Simulation summary

| crystal | symmetry | system | functional | remark | net magnetic moment μ [Bohr magnetons per atom] | lab value |
|---|---|---|---|---|---|---|
| alpha-Co | - | - | WC | - | 1.58 | saturation moment per atom = 1.72 μB (single crystal, Magnetization curves down to 2.4 K) |
| RhCo | - | (100) film, about 8 Å thick ({0001} on the underlying hexagonal axes), with Ni for the outermost Co | AM05 | - | 0.92 | - |
| MnZnS2 | - | (110) film, about 7 Å thick ({100} on the underlying cubic axes), with Mg for the outermost Mn | DFT-LDA | - | 0.39 | - |
| VFe | R-3m | - | rSCAN | doubtful | 0.40 | VFe (Pm-3m): net moment = 0.41 μB/atom (roughly) |
| NiMo | - | (001) film, about 11 Å thick ({001} on the underlying tetragonal axes), with W for the outermost Mo | WC | - | 0.00 | - |
| CrNaSe₂ | - | (11-20) film, about 8 Å thick (on the ordered crystal's own axes), with Ag for the outermost Na | DFT (PBE) | - | 0.75 | - |
| Ta3HfMn2Sb2 | Pm | - | vdW-DF | - | 0.36 | - |
| (0001)-oriented VGe₂ surface | P6₂22 | 10.9 Å film | DFT (r2SCAN) | - | 0.32 | - |
| (001)-oriented rock-salt MnO surface | - | 8.7 Å film | optB88-vdW | not the ground state | 2.42 | - |
| FeCrTe₂ | P3̄m1 | - | DFT (PBE) | - | 1.02 | - |
| (100)-oriented Ni₂FeMn surface | I4̄m2 | 7.1 Å film | DFT (PBE) | - | 1.96 | - |
| (101̄0)-oriented NiAs-type CrSb surface | P6₃/mmc | 13.7 Å film | DFT (PBE) | - | 1.42 | - |
| H2NiSO5 | C2/c | - | hybrid DFT (HSE06) | - | 0.22 | - |
| ordered Hf₀.₂₅Zr₀.₇₅Mn₂ | P3m1 | - | DFT (PBEsol) | - | 0.31 | - |
| (101̄1)-oriented CuNi₂Co₂ surface | R3̄m | 6.4 Å film | r2SCAN+rVV10 | - | 1.08 | - |
| (001)-oriented CrMoSi₂ surface | P2₁ | 9.4 Å film | DFT (PBEsol) | doubtful | 0.21 | - |